Task: estimate the vdW-DF3-opt1 result for Al substituting for Ga (12-fold site) in tetragonal SrCoGa5 (space group P4/mmm) (1 out of 20).
Answer: density of states within about 0.4 eV of the Fermi level 0.439 states/eV per atom

Q: What does DFT-r2SCAN give for neutral Mo on the Co site (next to 10 Co and 2 Mo) in tetragonal MoCo8 (space group I4/mmm) (supercell size: 27 atoms)?
A: The density of states within about 0.4 eV of the Fermi level is 0.954 states/eV per atom, the spin polarisation near the Fermi level is -33.76 %, the net spin moment of the cell is 38.88 μB and the largest spin moment on one atom is 1.864 μB.

Q: What does DFT-PBEsol give for Cu substituting for As in Ag3AsO4 (space group P-43n) (1 in 4)?
A: The density of states within about 0.4 eV of the Fermi level is 0.499 states/eV per atom, the spin polarisation near the Fermi level is -25.68 %, the net spin moment of the cell is 3.932 μB and the largest spin moment on one atom is 0.758 μB.

Q: What does DFT-HSE06 give for neutral Sc on the Mg site (next to 1 Mg, 3 Sc and 12 Zn) in trigonal Mg3ScZn8 (space group P3m1) (supercell size: 36 atoms)?
A: The density of states within about 0.4 eV of the Fermi level is 0.320 states/eV per atom.

Task: estimate the vdW-DF3-opt1 result for tetragonal HfRuPtSi2 (space group I-4m2).
Answer: density of states within about 0.4 eV of the Fermi level 0.370 states/eV per atom

Task: estimate the DFT-PBEsol result for tetragonal Nb8V (space group I4/mmm).
Answer: density of states within about 0.4 eV of the Fermi level 1.413 states/eV per atom

Task: estimate the DFT-PBEsol result for a neutral Ni vacancy in BaNi2Si (space group P63/mmc) (32-atom cell).
Answer: density of states within about 0.4 eV of the Fermi level 0.694 states/eV per atom

Q: What does DFT-PBEsol give for orthorhombic Fe2AlB2 (space group Cmmm)?
A: The density of states within about 0.4 eV of the Fermi level is 0.496 states/eV per atom, the spin polarisation near the Fermi level is -5.81 % and the largest spin moment on one atom is 1.208 μB.
Measurements on Fe2AlB2 (Cmmm) find an ordered moment of 1.3 μB (for Fe, at 8 K, by neutron diffraction, on a powder).

Task: estimate the SG4 result for C substituting for O (5-fold site) in tetragonal Ti4O5 (space group I4/m) (5% C substitution).
Answer: density of states within about 0.4 eV of the Fermi level 0.416 states/eV per atom

Q: What does DFT-r2SCAN give for Rh4CuAl5 (space group P4/mmm)?
A: The density of states within about 0.4 eV of the Fermi level is 0.242 states/eV per atom.

Q: What does EV93 give for a neutral Nb vacancy in tetragonal Ti2NbSi2 (space group P4/mbm) (supercell size: 30 atoms)?
A: The density of states within about 0.4 eV of the Fermi level is 0.607 states/eV per atom.

Task: estimate the DFT (LDA) result for Cr substituting for Ge in A15 V3Ge (space group Pm-3n) (1 out of 8).
Answer: density of states within about 0.4 eV of the Fermi level 1.199 states/eV per atom

Q: What does DFT-PBEsol give for In substituting for Au in tetragonal CrPd9Au2 (space group P4/mmm) (1 out of 4) (remark: not the ground state; doubtful)?
A: The density of states within about 0.4 eV of the Fermi level is 1.152 states/eV per atom and the net spin moment of the cell is 5.652 μB.

Task: estimate the HSEsol result for Fe substituting for W in orthorhombic WP2 (space group Cmc21) (1 out of 12).
Answer: density of states within about 0.4 eV of the Fermi level 0.133 states/eV per atom, spin polarisation near the Fermi level 3.75 %, net spin moment of the cell 2.068 μB and largest spin moment on one atom 2.616 μB

Task: estimate the DFT-PBEsol result for Ga substituting for Sn in Mg3Au4Sn (space group Im-3m) (1 in 4).
Answer: density of states within about 0.4 eV of the Fermi level 0.289 states/eV per atom

Task: estimate the r2SCAN+SOC result for a neutral Al vacancy (site 2 of 3) in tetragonal Sr2Pt3AgAl4 (space group P-4m2) (supercell size: 30 atoms).
Answer: density of states within about 0.4 eV of the Fermi level 0.478 states/eV per atom

Q: What does DFT-r2SCAN give for YFe4Si2 (space group P42/mnm) (remark: doubtful: it relaxed to a cell whose proportions differ from the given one's by over 8%)?
A: The density of states within about 0.4 eV of the Fermi level is 0.562 states/eV per atom, the spin polarisation near the Fermi level is -28.91 % and the largest spin moment on one atom is 2.607 μB.

Q: What does r2SCAN+SOC give for a sheet of Ni3GaTe2?
A: The density of states within about 0.4 eV of the Fermi level is 0.587 states/eV per atom.

Q: What does DFT-PBEsol give for a neutral Au vacancy (site 2 of 3) in tetragonal CrAu3 (space group I4/mmm) (supercell size: 32 atoms)?
A: The density of states within about 0.4 eV of the Fermi level is 0.402 states/eV per atom, the net spin moment of the cell is 0.000 μB and the largest spin moment on one atom is 3.713 μB.

Task: estimate the DFT-r2SCAN result for Cd substituting for Zn in hexagonal TiZnGa (space group P63/mmc) (8.33% Cd substitution).
Answer: density of states within about 0.4 eV of the Fermi level 0.436 states/eV per atom

Q: What does DFT-r2SCAN give for Bi substituting for W in hexagonal Nb4WC2N3 (space group P-6m2) (1 out of 4)?
A: The density of states within about 0.4 eV of the Fermi level is 0.407 states/eV per atom.

Task: estimate the r2SCAN+SOC result for Bi substituting for Sb in tetragonal Y2Pt9Sb (space group P4/mmm) (1 out of 4).
Answer: density of states within about 0.4 eV of the Fermi level 0.487 states/eV per atom

Q: What does v2-sregTM give for monoclinic ordered In0.2Ga0.4Al0.4As (space group Cm)?
A: The density of states within about 0.4 eV of the Fermi level is 0.450 states/eV per atom.

Q: What does r2SCAN+SOC give for a neutral N interstitial in Hf4NbN4 (space group I4/m) (36-atom cell)?
A: The density of states within about 0.4 eV of the Fermi level is 0.291 states/eV per atom.